revTPSS run on rhombohedral ordered Zr0.5Ti0.5Ge (R-3m, #166) finished: density of states within about 0.2 eV of the Fermi level = 0.262 states/eV per atom
PBEsol run on cubic MnLu2S4 (Fd-3m, #227), +1% uniaxial strain along [110] finished: largest spin moment on one atom = 4.222 μB, energy relative to the unstrained cell = 0.469 meV/atom, uniaxial stress, positive in tension = 0.720 GPa
PBE run on WB4 (Immm), +0.75% biaxial strain in the (001) plane finished: density of states within about 0.2 eV of the Fermi level = 0.085 states/eV per atom
AM05 run on tetragonal ZnPdPt3Co3 (P4mm, #99) finished: net magnetic moment = 0.8 μB per atom
HSE06@PBE run on orthorhombic SnO2 (stannic oxide) (Imma, #74) finished: calculated band gap = 3.5 eV [experimental value: SnO2 (phase not stated): band gap = 3.6 eV (bulk, approximate)]
HSE06 run on orthorhombic SnMgO2 (Pmn21, #31) finished: calculated band gap = 1.7 eV
LAK run on tetragonal Pb3GeSe4 (P4/mmm, #123) finished: mean electron effective mass = 0.22 electron masses
PBEsol run on tetragonal ThOSe (thorium oxyselenide) (P4/nmm, #129), on the lattice of ThOTe (remark: doubtful) finished: mean electronic relative permittivity = 8.386, long-wavelength refractive index (mean over directions) = 2.896
LDA run on tetragonal CuSnO2 (P4mm, #99), at 4 GPa finished: density of states within about 0.2 eV of the Fermi level = 0.530 states/eV per atom, mean Fermi velocity = 3.350 10⁵ m/s
PBE+U run on CoCl2 (cobalt(II) chloride), sheet, +1% uniaxial strain in its plane, at right angles to a shortest lattice vector finished: ionization potential = 7.4 eV
PBEsol run on cubic Mn4CuZnO8 (F-43m, #216) finished: net magnetic moment = 0.6 μB per atom
PBEsol run on cubic ZrV (Pm-3m, #221), +1.2% uniaxial strain along [001] finished: density = 6.446 g/cm³, mean distance to the nearest neighbour = 2.876 Å, shortest distance from V to its first shell of neighbours = 2.876 Å, longest distance from V to its first shell of neighbours = 2.876 Å, mean transverse strain = -0.446 %
PET-MAD-S 1.6 (machine-learned potential) run on CuO (P42/mmc), -2% uniaxial strain along [110] finished: lowest optical phonon at the zone centre (negative if imaginary) = 169.7 cm⁻¹
CHGNet 0.3.0 (machine-learned potential) run on orthorhombic NiCo5Fe6 (Cmmm, #65), +1% biaxial strain in the (001) plane (remark: doubtful: it relaxed to a cell whose proportions differ from the given one's by over 8%) finished: volume = 11 Å³ per atom
PBE run on cubic NbCrPbCaO6 (F-43m, #216), on the lattice of SrPbCrNbO6 finished: net magnetic moment = 0.3 μB per atom
r2SCAN run on rhombohedral Ga5N2P2As (R3m, #160), +2% uniaxial strain along [0001] finished: density of states within about 0.2 eV of the Fermi level = 0.060 states/eV per atom
PBEsol run on PtSi (P213) finished: volume = 15 Å³ per atom [experimental value: PtSi (Pnma): volume = 14.95 Å³/atom (diffraction)]
r2SCAN run on orthorhombic SnCo2Ag (Pmm2, #25) finished: net magnetic moment = 0.9 μB per atom
LDA run on trigonal ordered SnS1.6Se0.4 (P-3m1, #164), P-3m1 order with 20% unlike pairs finished: mean electron effective mass = 0.34 electron masses
PW91 run on hexagonal SnKPBr2 (P-6m2, #187) finished: formation energy = -0.8 eV per atom
LDA run on tetragonal WSi2 (I4/mmm), -1.2% biaxial strain in the (001) plane finished: volume = 13 Å³ per atom [experimental value: unstrained WSi2 (I4/mmm): volume = 13.48 Å³/atom (diffraction)]
BLYP run on orthorhombic ordered Sn0.5Si0.5O2 (Cmmm, #65) (remark: without LO-TO splitting) finished: highest zone-center phonon frequency = 769 cm⁻¹
PBEsol run on monoclinic Ti2Ag5F13 (C2/m, #12), +1.5% biaxial strain in the (001) plane, other dimensions held finished: mean distance to the nearest neighbour = 2.066 Å, shortest distance from Ag to its first shell of neighbours = 2.360 Å, longest distance from Ag to its first shell of neighbours = 2.728 Å
PBE+rVV10L run on Zn2NBr (P3m1) (remark: without LO-TO splitting) finished: highest zone-center phonon frequency = 576 cm⁻¹
HSE06@PBE run on trigonal Mg2AsCl (P3m1, #156), +2.4% biaxial strain in the (0001) plane, other dimensions held finished: calculated band gap = 2.1 eV
PBEsol run on rhombohedral Hf2NiFeO6 (R3, #146), +4.5% biaxial strain in the (0001) plane finished: strain normal to the (0001) plane = -4.292 %
PET-OMat-S (machine-learned potential) run on orthorhombic Zr2InScN4 (Cmmm, #65) finished: shear modulus (Hill average) = 111.1 GPa, Young's modulus (Hill average) = 281.7 GPa
vdW-DF-cx run on Hf3ZrO8 (I-42m), +2% uniaxial strain along [001] finished: hole mass (harmonic mean over directions) = 1.206 m_e
PET-OMat-S (machine-learned potential) run on orthorhombic Sr2CuO3 (distrontium cuprate) (Immm, #71), +1.5% biaxial strain in the (001) plane finished: volume = 15 Å³ per atom [experimental value: unstrained Sr2CuO3 (Immm): volume = 14.54 Å³/atom (diffraction)]
LDA run on MnCuCd2 (P4/mmm), +2.4% biaxial strain in the (001) plane finished: density of states within about 0.2 eV of the Fermi level = 0.585 states/eV per atom, spin polarisation near the Fermi level = -50.74 %, largest spin moment on one atom = 4.030 μB
PBEsol run on TiCdCl6, sheet, +1.6% biaxial strain in its plane finished: ionization potential = 7.8 eV
r2SCAN run on orthorhombic MoW2N3 (Imm2, #44), Imm2 order with 42% unlike pairs finished: volume = 10 Å³ per atom